Al2 In1 O6 Sc1 (P3̄m1, No. 164)
functional: GW (G₀W₀@PBE)
calculated Eg (direct): 4.947 eV

TiNi3Ge2 (P63/mmc), -1.6% uniaxial strain along [0001]
functional: SevenNet-0 (machine-learned potential)
cell volume per atom: 12.9 Å³ per atom

Pd1 Rh1 Ti6 (Pm3̄, No. 200)
functional: MS-PBEl
calculated Eg: 0.00 eV

Co1 Fe1 (Pnma, No. 62)
functional: PBEsol
cell volume per atom: 10.9 Å³ per atom
lab value: Co1 Fe1 (Pm-3m): volume 11.66 Å³/atom (diffraction)

Ag3 S1 Se3 Ta1 (R3m, No. 160), -2% biaxial strain in the (11-20) plane
functional: r2SCAN
remark: doubtful
conduction-band effective mass: 1.14 m0

Cl5 Rb2 Sb1 Se1 (I4mm, No. 107), +3.38% shear strain between [110] and [001]
functional: PBEsol
E_strained − E_unstrained: 0.811 meV atom⁻¹
shear stress τ: 0.262 GPa

Fe1 H3 (Pm3̄m, No. 221)
functional: r2SCAN
cell volume per atom: 4.4 Å³ per atom

As3 Ga4 Na4 P1 (P1, No. 1)
functional: EV93
conduction-band effective mass: 0.16 m0

Cl2 Fe2 O4 Sr3 (I4/mmm, No. 139)
functional: PBEsol
transverse elastic wave velocity in the polycrystal: 3.004 km s⁻¹
Debye temperature (elastic): 397.5 K

B1 C1 Co1 Sc1 (Pmm2, No. 25)
functional: v2-sregTM
average DOS within approximately ±0.4 eV of the Fermi level: 0.542 states/eV per atom

Sc3 Se2 Si1 (C2/c, No. 15)
functional: mTASK
average DOS within approximately ±0.4 eV of the Fermi level: 0.300 states/eV per atom

TaVN2 (P-3m1)
functional: r2SCAN
average DOS within approximately ±0.4 eV of the Fermi level: 0.442 states/eV per atom

ZrTiCoSi2 (I-4m2)
functional: r2SCAN
average DOS within approximately ±0.2 eV of the Fermi level: 0.570 states/eV per atom
spin polarization near the Fermi level: 52.94 %
isotropic shear modulus μ (Hill approximation): 61.46 GPa
Hill Young's modulus EH: 162.4 GPa
elastic stiffness coefficient c11: 210.3 GPa
elastic stiffness coefficient c12: 131.2 GPa

U3RuRh2Sn3 (P-6), +1% biaxial strain in the (0001) plane
functional: PBEsol+SOC
net magnetic moment μ: 0.52 Bohr magnetons per atom

MgHg3Te4 (P-4m2)
functional: r2SCANh
calculated Eg (direct): 0.752 eV

Au4 V1 (C2/m, No. 12)
functional: r2SCAN
shortest Au–X distance (X in the first shell): 2.823 angstrom
first-shell Au bond distance (max.): 3.020 angstrom